DFT results

Crystal	Space group	experimental value	Theory	Result
CuSn	P4/mmm	CuSn (P63/mmc): volume = 19.33 Å³/atom (diffraction)	PBE	volume 19.1 Å³/atom
C$_2$MoTa	P4/mmm	-	PBEsol	formation energy -0.29 eV/atom